Simulation summary

Task: estimate the DFT-PBEsol result for AsIn6P5 (010) (space group No. 8) (18.8 Å thick).
Answer: mean distance to the nearest neighbour 2.537 Å, distance between the film's outermost nuclei 17.22 Å and shortest distance between two atoms 2.507 Å

In the lab, Sr2MgMoO6 (I4/m) shows a band gap of 2.7 eV (powder, diffuse reflectance).
Task: estimate the HSE06@PBE result for Sr2MgMoO6 (space group I4/m).
Answer: calculated widest gap near the Fermi level 4.013 eV and calculated gap between filled and empty levels 4.013 eV

Task: estimate the WC result for ordered In0.5Ga0.5S (100) (space group No. 31) (9.4 Å thick).
Answer: ionization energy 5.7 eV

Task: estimate the AM05 result for a neutral missing indium atom in L12 In3Sc (32 atoms per supercell).
Answer: density of states within about 0.4 eV of the Fermi level 0.431 states/eV per atom

Q: What does DFT-PBE give for the (10-10) surface of w-BN (space group P63mc) (19.9 Å film)?
A: The mean distance to the nearest neighbour is 1.538 Å, the distance between the film's outermost nuclei is 18.32 Å and the shortest distance between two atoms is 1.393 Å.

Task: estimate the DFT-PBEsol result for AlInO6Sc2 (space group No. 8).
Answer: mean distance from In to its 4 nearest neighbours 2.090 Å and mean distance from Al to its 4 nearest neighbours 1.880 Å

Task: estimate the DFT-PBEsol result for Cu substituting for Fe in FePdPb4 (space group I422) (25% Cu).
Answer: lattice constant a 6.859 Å, lattice constant c 5.712 Å, mean distance from the doped site to its 10 nearest neighbours 2.927 Å and change in volume per atom 0.498 %

Q: What does DFT-PBE give for Si2TiW (space group No. 187)?
A: The lattice constant a is 2.965 Å, the lattice constant c is 7.888 Å, the density is 7.958 g/cm³, the mean distance to the nearest neighbour is 2.595 Å and the shortest distance between two atoms is 2.578 Å.

Task: estimate the DFT-PBEsol result for Y substituting for Gd in GdBi2O4I (space group P4/mmm) (1 in 4).
Answer: lattice constant a 3.912 Å, lattice constant c 9.501 Å, mean distance from the doped site to its 8 nearest neighbours 2.377 Å and change in volume per atom -0.361 %

Q: What does DFT (LDA) give for a 2D sheet of PbFCl-type FISr (N = 2 layers)?
A: The mean electron mass is 0.30 m_e.

Q: What does DFT-r2SCAN give for manganese disulphide (001) (space group No. 205) (5.4 Å thick) (remark: doubtful: it includes the strain energy of another functional's geometry)?
A: The surface energy is 0.3 J/m2.

Task: estimate the SCAN result for ordered Sn0.375Si0.625 (space group No. 1).
Answer: mean electron mass 0.24 m_e

Q: What does DFT-PBEsol give for the (11-20) surface of Pb2SSe (space group R-3m) (8.5 Å film)?
A: The mean distance to the nearest neighbour is 2.761 Å, the distance between the film's outermost nuclei is 6.295 Å and the shortest distance between two atoms is 2.726 Å.

Q: What does DFT-PBE give for the (101) surface of Ni2B (space group I4/mcm) (4.9 Å film) (remark: doubtful)?
A: The density of states within about 0.2 eV of the Fermi level is 0.541 states/eV per atom.

Q: What does DFT-PBEsol give for a (10-10) film of CsY (about 8 Å thick, with Rb for the outermost Cs)?
A: The mean distance to the nearest neighbour is 3.489 Å, the height between the outermost atoms is 8.064 Å and the distance from a replaced site to the nearest atom of the rest of the film is 4.487 Å.

Q: What does PBE+D3(BJ) give for WV2MoO10 (space group P-4)?
A: The energy of formation is -2.1 eV/atom.

Q: What does SevenNet-l3i5 (machine-learned potential) give for Ag3Pt (space group Pm-3m)?
A: The volume is 17 Å³/atom.

Q: What does DFT-PBEsol give for Cl4MnNa2 (010) (space group No. 55) (11.7 Å thick)?
A: The surface energy is 0.3 J/m2.

Task: estimate the DFT-PBE result for ordered Hf0.25Zr0.75N (space group No. 221).
Answer: density of states within about 0.4 eV of the Fermi level 0.317 states/eV per atom

Q: What does revTPSS give for Cr2Mo3N6Ti (space group No. 162)?
A: The net moment is 0.2 μB/atom.

Q: What does optB88-vdW give for aluminum replacing boron in BRh3Sc (space group No. 166) (substitution level 1/7) (remark: doubtful: it includes the strain energy of another functional's geometry)?
A: The substitution energy is 2.7 eV.

Q: What does DFT-PBE give for antimony replacing sulfur in a sheet of hafnium disulphide (7.14% Sb doping)?
A: The work function is 5.6 eV.

Task: estimate the HSE06@PBE result for a thin film exposing the (001) face of zirconium orthogermanate (thickness ≈ 11 Å, Se substituted for the outermost O).
Answer: ionization energy 5.2 eV

Task: estimate the DFT (LDA) result for a sheet of ZnI2 (space group P42/nmc) (2 layers).
Answer: electron affinity 3.5 eV

Q: What does DFT-PBE give for ordered Ta0.5Nb0.5N (11-20) (space group No. 187) (4.4 Å thick)?
A: The work function is 4.0 eV.

Q: What does rev-vdW-DF2 give for P substituting for S (site 3 of 4) in Ta3NbS8 (space group C2/m) (6.25% P)?
A: The density of states within about 0.4 eV of the Fermi level is 0.455 states/eV per atom.

Task: estimate the DFT-PBEsol result for AlBi2O6Sc (space group No. 146).
Answer: lattice constant a 5.535 Å and lattice constant c 13.78 Å

Task: estimate the DFT-r2SCAN result for GeNiPdSi (100) (space group No. 31) (10.3 Å thick).
Answer: work function 4.6 eV

As measured, NiSi (Pnma) has a formation enthalpy of -85.3 kJ/mol, or -0.442 eV/atom (298 K).
Q: What does DFT-PBE give for MnP-type NiSi (space group Pnma)?
A: The energy of formation is -0.5 eV/atom.

When AuSe (C2/m) is measured, the volume is 23.02 Å³/atom (diffraction).
Q: What does DFT-PBEsol give for beta-AuSe (space group C2/m)?
A: The volume is 22 Å³/atom.

Task: estimate the DFT-PBEsol result for a thin film exposing the (111) face of gold (thickness ≈ 13 Å, Ti substituted for the outermost Au).
Answer: mean distance to the nearest neighbour 2.685 Å, height between the outermost atoms 11.39 Å and distance from a replaced site to the nearest atom of the rest of the film 2.500 Å

In experiments on FeNi3 (Pm-3m), the ordered moment is 2.97 μB (Cu3Au type (L1_2), for Fe, 298 K, neutron diffraction and magnetization).
Q: What does DFT-PBE give for L12 FeNi3 (space group No. 221)?
A: The density of states within about 0.2 eV of the Fermi level is 0.772 states/eV per atom, the mean Fermi velocity is 2.851 10⁵ m/s, the spin polarisation near the Fermi level is -60.17 % and the largest spin moment on one atom is 2.895 μB.